DFT-PBEsol gives thiospinel ZnCr₂S₄ a density of 4.099 g/cm³, a mean distance to the closest neighbouring atom of 2.332 Å, an a of 9.880 Å and a mean Cr-site bond distance (CN = 6) of 2.373 Å. In the lab, it shows a density of 4.045 g/cm³ (kalininite, spinel, natural mineral with minor Cu, V and Sb, calculated from X-ray cell) and a = 9.983 Å (cubic spinel, powder, 300 K, X-ray diffraction).
rev-vdW-DF2 predicts that Ge₂Sc₂Se₅ (space group P3̄m1, No. 164) has a density of 4.950 g/cm³, a mean distance to the closest neighbouring atom of 2.721 Å, an a of 3.916 Å, a lattice parameter c of 15.92 Å and a mean Sc-site bond distance (CN = 3) of 2.616 Å.
DFT-PBEsol gives Nb₄ZrC₂N₃ (space group P6̄m2, No. 187) a density of 7.841 g/cm³, a mean distance to the closest neighbouring atom of 2.212 Å, an a of 3.002 Å, a lattice parameter c of 14.35 Å and a mean Zr-site bond distance (CN = 6) of 2.348 Å.
DFT-PBEsol predicts that manganese iron platinum germanide (MnFe₂PtGe₂) (space group P3m1, No. 156) has a density of 10.69 g/cm³, a mean distance to the closest neighbouring atom of 2.411 Å, an a of 4.165 Å, a lattice parameter c of 5.243 Å and a mean Pt-site bond distance (CN = 11) of 2.656 Å.
PBE+D3(BJ) predicts that TiNbS₃Se (space group P3m1, No. 156) has a density of 4.577 g/cm³, a mean distance to the closest neighbouring atom of 2.456 Å, an a of 3.363 Å, a lattice parameter c of 11.70 Å and a mean Nb-site bond distance (CN = 6) of 2.474 Å.
DFT-PBE predicts that gold copper iron arsenide (AuCuFe₂As₂) (space group P4̄m2, No. 115) has a density of 9.509 g/cm³, a mean distance to the closest neighbouring atom of 2.491 Å, an a of 3.517 Å, a lattice parameter c of 7.372 Å and a mean Fe-site bond distance (CN = 9) of 2.638 Å.
DFT-PBEsol gives tin oxide (SnO₂) (space group Imma, No. 74) a density of 3.850 g/cm³, a mean distance to the closest neighbouring atom of 1.973 Å, an a of 4.017 Å, a lattice parameter b of 12.85 Å, a lattice parameter c of 10.08 Å and a mean Sn-site bond distance (CN = 4) of 2.005 Å. In the lab, SnO2 (tetragonal, P42/mnm) shows a density of 7 g/cm³.
DFT-PBEsol predicts that Ti₂PSn (space group P6₃/mmc, No. 194) has a density of 5.824 g/cm³, a mean distance to the closest neighbouring atom of 2.509 Å, an a of 3.444 Å, a lattice parameter c of 13.63 Å and a mean P-site bond distance (CN = 6) of 2.383 Å.
DFT-PBE predicts that Al₄PN₂Sb (space group P3m1, No. 156) has a density of 3.659 g/cm³, a mean distance to the closest neighbouring atom of 2.141 Å, an a of 3.224 Å, a lattice parameter c of 14.55 Å and a mean N-site bond distance (CN = 4) of 1.940 Å.
DFT (LDA) predicts that the Mo-Ag compound Mo₃Ag (space group Pm3̄n, No. 223) has a density of 10.79 g/cm³, a mean distance to the closest neighbouring atom of 2.552 Å, an a of 4.957 Å and a mean Ag-site bond distance (CN = 12) of 2.771 Å.
DFT-PBEsol gives Mn (space group I4/mmm, No. 139) (at 6 GPa) a density of 8.980 g/cm³, a mean distance to the closest neighbouring atom of 2.431 Å and a minimum nearest-neighbour distance for Mn of 2.431 Å. Experiment gives Mn (phase not stated) at ambient pressure a density of 7.3 g/cm³ (one of several solid forms).
rev-vdW-DF2 gives Mo₂W₂Se₅Te₃ (space group P3m1, No. 156) a density of 8.317 g/cm³, a mean distance to the closest neighbouring atom of 2.596 Å, an a of 3.389 Å, a lattice parameter c of 26.84 Å and a mean Mo-site bond distance (CN = 6) of 2.596 Å.
DFT-PBE predicts that 2H-GaSb has a density of 5.295 g/cm³, a mean distance to the closest neighbouring atom of 2.689 Å, an a of 4.382 Å, a lattice parameter c of 7.224 Å and a mean Sb-site bond distance (CN = 4) of 2.692 Å. In experiments on GaSb (F-43m), the density is 5.6137 g/cm³ (single crystal, 298 K).
DFT-PBE gives ScGa2Al5N8 (space group P-42m) a density of 3.930 g/cm³, a mean distance to the closest neighbouring atom of 1.929 Å, an a of 4.489 Å, a lattice parameter c of 9.044 Å and a mean Sc-site bond distance (CN = 4) of 2.072 Å.
DFT-PBEsol predicts that HfWSn2O8 (space group Pmmm) has a density of 8.195 g/cm³, a mean distance to the closest neighbouring atom of 2.030 Å, an a of 3.154 Å, a lattice parameter b of 6.790 Å, a lattice parameter c of 6.887 Å and a mean Sn-site bond distance (CN = 6) of 2.108 Å.
DFT-PBE predicts that strontium calcium zirconium oxide (SrCaZr₂O₆) (space group Imm2, No. 44) has a density of 4.904 g/cm³, a mean distance to the closest neighbouring atom of 2.166 Å, an a of 5.838 Å, a lattice parameter b of 8.143 Å, a lattice parameter c of 5.786 Å and a minimum nearest-neighbour distance for Zr of 2.096 Å.
DFT-PBEsol predicts that Mg₂AsF (space group R3̄m, No. 166) (at 10 GPa) has a density of 4.105 g/cm³, a mean distance to the closest neighbouring atom of 2.132 Å and a first-shell ⟨d⟩ at the Mg site of 2.676 Å.
DFT-PBEsol gives indium lithium selenide (InLi₃Se₂) (space group Cmme, No. 67) a density of 2.787 g/cm³, a mean distance to the closest neighbouring atom of 2.481 Å, an a of 7.339 Å, a lattice parameter b of 9.526 Å, a lattice parameter c of 10.01 Å and a first-shell ⟨d⟩ at the Se site of 2.470 Å.
DFT-PBEsol gives Zr₄Al₂CO (space group P3̄1m, No. 162) a density of 5.676 g/cm³, a mean distance to the closest neighbouring atom of 2.438 Å, an a of 5.613 Å and a lattice parameter c of 14.37 Å.
DFT-PBE predicts that calcium tantalum oxide (CaTa₂O₆) (space group P4₂/mnm, No. 136) has a density of 7.113 g/cm³, a mean distance to the closest neighbouring atom of 2.035 Å, an a of 4.913 Å, a lattice parameter c of 9.632 Å and a mean Ca-site bond distance (CN = 6) of 2.332 Å.
DFT-PBEsol predicts that strontium cadmium arsenide (SrCd₂As₂) (space group P3̄m1, No. 164) has a density of 6.143 g/cm³, a mean distance to the closest neighbouring atom of 2.792 Å, an a of 4.432 Å, a lattice parameter c of 7.345 Å and a mean Cd-site bond distance (CN = 4) of 2.729 Å. Experiment gives it a = 4.46, c = 7.42 Å.
DFT-PBEsol gives hafnium tungsten carbide (Hf₂WC₃) (space group I4/mmm, No. 139) a density of 13.94 g/cm³, a mean distance to the closest neighbouring atom of 2.210 Å, an a of 3.193 Å, a lattice parameter c of 13.48 Å and a mean W-site bond distance (CN = 6) of 2.234 Å.
DFT-r2SCAN predicts that Na₃B₂Ta₂NbO₁₂ (space group Amm2, No. 38) has a density of 4.840 g/cm³, a mean distance to the closest neighbouring atom of 1.819 Å, an a of 3.865 Å, a lattice parameter b of 15.05 Å, a lattice parameter c of 8.694 Å and a mean Na-site bond distance (CN = 17) of 3.029 Å.
DFT-PBE gives In3AlN4 (space group P3m1) a density of 6.072 g/cm³, a mean distance to the closest neighbouring atom of 2.068 Å, an a of 3.457 Å, a lattice parameter c of 11.29 Å and a mean Al-site bond distance (CN = 4) of 2.017 Å.